Task: estimate the DFT-PBE result for monoclinic HfSi3O8 in C2 (-0.8% uniaxial strain along [001]).
Answer: V/N 18.2 Å³/atom

Q: What does DFT-PBE give for monoclinic Sn3GeSi2N8 in Pm (-0.75% uniaxial strain along [010])?
A: The longest N–neighbour distance in the first coordination sphere is 2.086 Å and the ⟨ε⊥⟩ is 0.131 %.

Q: What does DFT (LDA) give for triclinic ReSSe in P-1?
A: The harmonic average of the effective mass of holes over crystal directions is 1.004 m_0.

Q: What does PBE+D3(BJ) give for triclinic NaBH8O7 in P-1 (-2% biaxial strain in the (001) plane)?
A: The E(ε) − E(0) is 1.575 meV/atom and the mean in-plane stress σ∥ (positive = tensile) is -1.135 GPa.

Task: estimate the DFT-PBEsol result for orthorhombic CoIrRuW in Pmmm (+0.75% uniaxial strain along [100]).
Answer: unit-cell parameter a 3.738 Å, length of lattice vector b 3.726 Å, unit-cell parameter c 3.807 Å, calculated density 16.79 g/cc, average nearest-neighbor distance 2.639 Å and shortest Ir–X distance (X in the first shell) 2.639 Å

Q: What does DFT-r2SCAN give for BaCaZr2O6 in P4/mmm (on the lattice of BaSrZr2O6)?
A: The electron effective mass m* is 0.53 m_0.

Task: estimate the PET-OMat-S (machine-learned potential) result for orthorhombic Bi3K4 in Cmcm.
Answer: incompressibility 13 GPa

Task: estimate the DFT-PBEsol result for TaNbO5 in P1 (P1 order with 33% unlike pairs) (remark: doubtful: the cell may not be fully relaxed).
Answer: ΔE vs. Pm order 0.540 meV/atom

Task: estimate the MACE-MPA-0 (machine-learned potential) result for monoclinic TiZr2HfO8 in P2 (+0.75% shear strain between [010] and [001]).
Answer: E(ε) − E(0) 0.095 meV/atom and shear stress component 0.296 GPa

Task: estimate the SevenNet-l3i5+D3(BJ) (machine-learned potential) result for Y2O2Te in I4/mmm.
Answer: V/N 18.9 Å³/atom

Task: estimate the RPBE+D3 result for CeZn5 in P6/mmm (+2.4% biaxial strain in the (11-20) plane).
Answer: largest local spin magnetic moment μ_spin 0.718 Bohr magnetons

Q: What does DFT-PBEsol give for monoclinic TiW2ZrSi4 in Pm (+3% shear strain between [010] and [001])?
A: The calculated E_gap is 0.00 eV.

Task: estimate the PET-MAD-S 1.6 (machine-learned potential) result for tetragonal CuHgAs in P4/nmm (at 3 GPa).
Answer: V/N 17.8 Å³/atom

Q: What does DFT-PBE give for hexagonal LaCsO2 in P63/mmc (on the lattice of CsInO2)?
A: The calculated E_gap is 2.56 eV.

Task: estimate the DFT-PBE result for tetragonal PtCo2Fe3 in P4/mmm.
Answer: net magnetization 2.02 Bohr magnetons per atom

Q: What does DFT (LDA) give for rhombohedral ZnSn3O4 in R3m?
A: The electron effective mass m* is 0.63 m_0.

Task: estimate the DFT-PBE result for wurtzite InP in P63mc.
Answer: unit-cell parameter a 4.203 Å, unit-cell parameter c 6.896 Å, calculated density 4.589 g/cc, average nearest-neighbor distance 2.576 Å, shortest P–X distance (X in the first shell) 2.576 Å and longest P–neighbour distance in the first coordination sphere 2.584 Å
As measured, InP (P63mc) has a = 4.142, c = 6.801 Å (nanostructure, X-ray diffraction). As measured, InP (cubic, F-43m) has a density of 4.79 g/cm³.

Q: What does DFT-PBE give for hexagonal Ni6MgGe6 in P6/mmm?
A: The V/N is 13.6 Å³/atom.

Task: estimate the PW91 result for tetragonal FeMnSr2O6 in P4/mmm (-1.6% biaxial strain in the (100) plane).
Answer: net magnetization 0.69 Bohr magnetons per atom

Task: estimate the PET-OMAD-S+D3(BJ) (machine-learned potential) result for Zn2Cd2SeTe3 in C2 (remark: without LO-TO splitting).
Answer: top zone-centre optical mode 218 cm^-1

Task: estimate the DFT-HSE06 result for trigonal Al4TeSeS2 in P3m1 (+0.5% biaxial strain in the (0001) plane) (remark: doubtful: it includes the strain energy of another functional's geometry).
Answer: E(ε) − E(0) -2.371 meV/atom

Q: What does PET-MAD-S 1.6 (machine-learned potential) give for tetragonal CSi7 in I-42m?
A: The modulus of rigidity (Hill average) is 72.20 GPa, the polycrystalline Young's modulus (Hill) is 176.9 GPa, the C11 is 178.3 GPa, the C12 is 70.15 GPa, the C13 is 72.69 GPa and the C33 is 178.0 GPa.

Q: What does PET-OMAD-S (machine-learned potential) give for monoclinic TaScLi2Te4 in P2/m?
A: The incompressibility is 44 GPa.

Task: estimate the DFT-PBE result for MoRh in R-3m (+2% biaxial strain in the (0001) plane, other dimensions held).
Answer: lowest ω_opt(Γ) (< 0 if imaginary) 97.30 cm^-1

Q: What does DFT-PBEsol give for rhombohedral VLi7O6 in R3?
A: The static dielectric constant ε0 is 25.7.

Task: estimate the DFT (LDA) result for WC-type MoN in P-6m2.
Answer: V/N 9.7 Å³/atom
In the lab, MoN (P63mc) shows a volume of 10.01 Å³/atom (diffraction).

Task: estimate the EAM (force field) result for rhombohedral CuNi2Co in R3m.
Answer: V/N 11.2 Å³/atom

Q: What does SevenNet-0 (machine-learned potential) give for monoclinic TlNaSb2Se4 in C2/m (+2% uniaxial strain along [001], other dimensions held)?
A: The E(ε) − E(0) is 1.271 meV/atom and the uniaxial stress σ (positive in tension) is 0.727 GPa.

Q: What does PBE+U give for cubic Sn2CrIn6O9 in Fm-3m?
A: The net magnetization is 0.22 Bohr magnetons per atom.

Task: estimate the WC result for tetragonal RuTiSr2O6 in P4/mbm (remark: doubtful: it includes the strain energy of another functional's geometry).
Answer: ΔE vs. I4/m order -2.804 meV/atom

Q: What does DFT-PBEsol give for orthorhombic BiSrO2Cl in Cmcm?
A: The calculated density is 6.171 g/cc, the average nearest-neighbor distance is 2.461 Å, the unit-cell parameter a is 5.692 Å, the length of lattice vector b is 12.29 Å, the unit-cell parameter c is 5.601 Å and the average distance from the Sr site to its 4 nearest neighbors is 2.454 Å.
Experimentally, it has a = 5.711, b = 12.408, c = 5.589 Å (powder X-ray diffraction, on the paper's own axes).

Q: What does DFT-PBE give for GaAl2N3 in P3m1 (+1% biaxial strain in the (0001) plane)?
A: The harmonic average of the effective mass of holes over crystal directions is 0.736 m_0, the E(ε) − E(0) is 2.738 meV/atom and the mean in-plane stress σ∥ (positive = tensile) is 4.103 GPa.